Task: estimate the vdW-DF2 result for ordered Ba₀.₂₅Sr₀.₇₅O in Cmmm, orthorhombic.
Answer: calculated Eg^dir 2.978 eV

Task: estimate the rev-vdW-DF2 result for ordered W₀.₇₅Mo₀.₂₅S₂ in Imm2, orthorhombic (at 8 GPa).
Answer: calculated Eg^dir 1.435 eV
In the lab, W0.75Mo0.25S2 (alloy, P63/mmc) shows an optical gap of 1.9 eV (1 layer, reflectance contrast at room temperature).